When palladium ditelluride in P3̄m1 is calculated with r2SCAN, the V/N is 25.1 Å³ per atom. Experimentally, it has a volume of 23.90 Å³/atom (113 K, diffraction). When Ca₃Cu₂O₄Cl₂ in I4/mmm is calculated with MACE-MPA-0 (machine-learned potential), the V/N is 15.0 Å³ per atom. We ran r2SCAN on C-type scandia and found that its V/N is 11.9 Å³ per atom. Experimentally, it has a volume of 11.80 Å³/atom (diffraction). We ran AM05 on gold(I) bromide in I4₁/amd (at 6 GPa) and found that its V/N is 23.2 Å³ per atom. Experiment gives AuBr (I41/amd) at ambient pressure a volume of 27.85 Å³/atom (diffraction). When PbSiO₄ in Cmmm is calculated with PBE, the V/N is 11.2 Å³ per atom. We ran PBE on TaVN₂ in Amm2 and found that its V/N is 9.9 Å³ per atom. When In₄N₃Cl₃ in Cm (under biaxial strain of +0.5% in the (001) plane) is calculated with PBEsol, the V/N is 20.7 Å³ per atom. When Cd₂AsBr in P6̄m2 is calculated with PBEsol, the V/N is 24.6 Å³ per atom. When Ag₃In in P6̄m2 is calculated with PET-MAD-S 1.6 (machine-learned potential), the V/N is 18.9 Å³ per atom. In the lab, Ag3In (Pm-3m) shows a volume of 17.79 Å³/atom (diffraction). We ran revPBE+D3(BJ) on AlB₂N₂Sb in Cm (remark: doubtful: it relaxed to a cell whose proportions differ from the given one's by over 8%) and found that its V/N is 13.6 Å³ per atom. When MgPdTe₄ in P2₁/c (under biaxial strain of +1% in the (010) plane) is calculated with PBEsol, the V/N is 26.6 Å³ per atom. We ran MACE-MPA-0 (machine-learned potential) on BaAu₂PbO₄ in C2/m (under biaxial strain of +0.75% in the (001) plane) and found that its V/N is 20.2 Å³ per atom. We ran LDA on CaMoSe₂Cl in I4̄m2 and found that its V/N is 25.0 Å³ per atom. When HfWO₅ in I4mm (at 10 GPa) is calculated with PET-OMAD-S (machine-learned potential), the V/N is 17.3 Å³ per atom. When Cr₂PBr₂I in Pmm2 (ferromagnetic (010) planes stacked antiferromagnetically) is calculated with rev-vdW-DF2, the V/N is 23.8 Å³ per atom. When ordered In₀.₅Ga₀.₅Se in R3m is calculated with LDA, the V/N is 25.8 Å³ per atom. When HfSn₃O₈ in P4̄m2 is calculated with AM05, the V/N is 11.3 Å³ per atom. When B2 CoFe (at 6 GPa) is calculated with LDA, the V/N is 10.3 Å³ per atom. Experimentally, CoFe (Pm-3m) at ambient pressure has a volume of 11.66 Å³/atom (diffraction). We ran CHGNet 0.3.0 (machine-learned potential) on CaCu5-type LaCo5 in P6/mmm (+1% biaxial strain in the (0001) plane) and found that its V/N is 14.6 Å³ per atom. In experiments on unstrained LaCo5 (P6/mmm), the volume is 14.96 Å³/atom (diffraction). We ran SevenNet-l3i5 (machine-learned potential) on LiSbOTe in R3m and found that its V/N is 20.6 Å³ per atom. When cubic zinc sulphide is calculated with BLYP, the V/N is 21.3 Å³ per atom. Measurements on ZnS (F-43m) find a volume of 19.78 Å³/atom (diffraction). We ran rev-vdW-DF2 on ordered Sn₀.₅Ge₀.₅O in P4/nmm and found that its V/N is 16.0 Å³ per atom. We ran PBEsol on rutile iridium oxide and found that its V/N is 10.5 Å³ per atom. In experiments on it, the volume is 10.68 Å³/atom (diffraction). We ran revTPSS on TaNb₂N₃ in P6̄m2 (under biaxial strain of +3% in the (0001) plane) and found that its V/N is 11.5 Å³ per atom.